First-principles data

According to r2SCAN meta-GGA, A15 Nb₃Ga has a density of states within about 0.2 eV of the Fermi level of 1.368 states/eV per atom.
Experimentally, unstrained C (phase not stated) has a band gap of 5.5 eV (293 K, insulating carbon). At the r2SCAN meta-GGA level, carbon (C) in R-3m, no. 166 (ε_biax = -1.2% in the (0001) plane) shows a computed band gap of 0.00 eV.
According to DFT (PBEsol), CdZn₂SSe₂ in I-4m2, no. 119 has an elastic constant C13 of 54.75 GPa, an elastic constant C33 of 86.14 GPa, an elastic constant C44 of 31.52 GPa, a Poisson's ratio (Hill average) of 0.335, a longitudinal speed of sound in a polycrystal of 4.301 km/s and a transverse speed of sound in a polycrystal of 2.141 km/s.
At the MS2 level, TiAu₂Al in Fm-3m, no. 225 (remark: doubtful) shows a mean Fermi velocity of 4.778 10⁵ m/s.
In experiments on Ta (Im-3m), the volume is 18.06 Å³/atom (diffraction). According to DFT (PBE), bcc tantalum has a volume of 18.3 Å³/atom.
At the DFT (PBEsol) level, TiNbC2 in P4/mmm shows a computed band gap of 0.00 eV.
According to GW (G₀W₀@PBE), Na2Te in Fm-3m (+1.6% uniaxial strain along [110], other dimensions held) has a computed smallest direct gap of 3.435 eV.
According to PBEsol on HSE06 bands + spin-orbit coupling, BeCdSSe in P3m1 (-1.5% biaxial strain in the (0001) plane) has an electron mobility at 300 K (mean over directions) of 370.5 cm²/(V s), an electron mobility at 300 K (in the strained plane, on average) of 293.5 cm²/(V s), an electron mobility at 300 K (normal to the strained plane) of 524.7 cm²/(V s), a hole mobility at 300 K (mean over directions) of 71.67 cm²/(V s), a hole mobility at 300 K (in the strained plane, on average) of 92.28 cm²/(V s) and a hole mobility at 300 K (normal to the strained plane) of 30.45 cm²/(V s).
According to PET-OMat-S (machine-learned potential), GeSi₃ in P3m1, no. 156 (ε_biax = -3% in the (0001) plane) has an energy relative to the unstrained cell of 24.96 meV/atom and a mean in-plane stress, positive in tension of -6.537 GPa.
At the DFT (PBE) level, rock-salt titanium carbide in Fm-3m, no. 225 (at 3 gigapascals) shows a density of states within about 0.2 eV of the Fermi level of 0.146 states/eV per atom.
At the DFT (PBE) level, TaNb₂C₃ in P-3m1, no. 164 shows a volume of 11.4 Å³/atom.
At the DFT (PBEsol) level, InAlP₂ in P3m1, no. 156 shows a volume of 22.8 Å³/atom.
In the lab, La (Fm-3m) shows a volume of 37.13 Å³/atom (diffraction). According to PET-OMAD-S (machine-learned potential), fcc lanthanum has a volume of 33.8 Å³/atom.
According to DFT (PBEsol), LaIn3 in Pm-3m (remark: doubtful) has a density of states within about 0.2 eV of the Fermi level of 0.568 states/eV per atom and a mean Fermi velocity of 4.633 10⁵ m/s.
As measured, CoSi2 (Fm-3m) at ambient pressure has a volume of 12.87 Å³/atom (diffraction). According to GFN1-xTB (tight binding), fluorite-type CoSi2 in Fm-3m (at 20 GPa) has a volume of 12.5 Å³/atom.
At the WC level, lithium fluoride (LiF) (at 6 gigapascals) (remark: doubtful) shows a hole mass (harmonic mean over directions) of 2.265 m_e.
At the DFT-LDA level, In₂AlAs₃ in I-4m2, no. 119 shows a volume of 25.5 Å³/atom.
Experimentally, NaInSe2 (R-3m) at ambient pressure has a = 3.972, c = 20.89 Å (powder, X-ray diffraction). At the DFT (PBEsol) level, NaInSe₂ in R-3m, no. 166 (at 1 gigapascals) shows a lattice constant a of 3.947 Å, a lattice constant c of 20.68 Å, a density of 5.281 g/cm³, a mean distance to the nearest neighbour of 2.805 Å, a shortest distance from Na to its first shell of neighbours of 2.973 Å and a longest distance from Na to its first shell of neighbours of 2.973 Å.
According to PBEsol+SOC, B2 HfRu has a computed band gap of 0.00 eV.
According to MACE-MPA-0 (machine-learned potential), WMoGe2Si2 in P4/mmm has a shear modulus (Hill average) of 153.3 GPa, a Young's modulus (Hill average) of 367.1 GPa, an elastic constant C11 of 409.0 GPa, an elastic constant C12 of 122.7 GPa, an elastic constant C13 of 89.69 GPa and an elastic constant C33 of 396.9 GPa.
At the DFT (PBEsol) level, MgHgSe₂ in P3m1, no. 156 shows a density of 5.761 g/cm³, a mean distance to the nearest neighbour of 2.602 Å, a lattice constant a of 4.292 Å, a lattice constant c of 6.919 Å and a mean distance from the Hg site to its 4 nearest neighbours of 2.652 Å.
In the lab, BaF2 (Fm-3m) at ambient pressure shows a smallest direct gap of 11.0 eV (far-UV reflectance). According to GLLB-SC, fluorite-type barium fluoride (at 8 gigapascals) has a computed smallest direct gap of 12.63 eV.
According to PET-MAD-S 1.6 (machine-learned potential), layered hexagonal MgMoN₂ (ε_biax = -2% in the (0001) plane) has a mean lattice thermal conductivity at 300 K of 62.34 W/(m K), a lattice thermal conductivity across the c axis at 300 K of 76.68 W/(m K), a lattice thermal conductivity along the c axis at 300 K of 33.65 W/(m K) and a mean lattice thermal conductivity at 300 K with a single isotope of each element of 78.57 W/(m K).
In the lab, Rb2PtC2 (P-3m1) shows a volume of 26.08 Å³/atom (diffraction). According to WC, Rb₂PtC₂ in P-3m1, no. 164 has a volume of 25.5 Å³/atom.
At the r2SCAN meta-GGA level, Zr₃CN₂ in P-3m1, no. 164 shows a formation energy of -1.69 eV/atom.
According to DFT (PBEsol), MoTi2N3 in I4/mmm (on the lattice of ZrTi2N3) has a density of states within about 0.2 eV of the Fermi level of 0.562 states/eV per atom, a Drude plasma energy (mean over directions) of 6.605 eV, a Drude plasma energy (along c) of 5.066 eV, a resistivity times mean free path, ρλ (mean over directions) of 6.382 10⁻¹⁶ Ω m², a resistivity times mean free path, ρλ (in the basal plane) of 5.373 10⁻¹⁶ Ω m² and a resistivity times mean free path, ρλ (along c) of 10.21 10⁻¹⁶ Ω m².
Experiment gives SrCd2P2 (P-3m1) a band gap of 1.29 eV (a direct gap, at 298 K, by photoluminescence, on a powder). At the DFT (PBE) level, SrCd₂P₂ in P-3m1, no. 164 (in the CaCd₂P₂ lattice) shows a computed band gap of 1.06 eV.
As measured, CdSe (F-43m) has a band gap of 1.7 eV (sphalerite, 300 K, direct). According to PBE0@PBE, zinc-blende cadmium selenide has a computed smallest direct gap of 2.078 eV.
In experiments on unstrained W (Im-3m), the volume is 15.85 Å³/atom (diffraction). According to r2SCAN meta-GGA, tungsten (W) (ε_biax = +2% in the (111) plane) has a volume of 16.3 Å³/atom.
At the PET-OMat-S+D3(BJ) (machine-learned potential) level, Sr₂PI in R-3m, no. 166 shows a mean lattice thermal conductivity at 300 K of 2.425 W/(m K), a lattice thermal conductivity across the c axis at 300 K of 2.733 W/(m K), a lattice thermal conductivity along the c axis at 300 K of 1.807 W/(m K) and a mean lattice thermal conductivity at 300 K with a single isotope of each element of 2.429 W/(m K).
At the DFT (PBE) level, ZrTi₂C₃ in Immm, no. 71 shows a density of states within about 0.2 eV of the Fermi level of 0.153 states/eV per atom.
As measured, unstrained CdTe (F-43m) has a volume of 34.01 Å³/atom (diffraction). According to r2SCAN meta-GGA, zinc-blende CdTe in F-43m (-3% uniaxial strain along [001]) has a volume of 35.1 Å³/atom.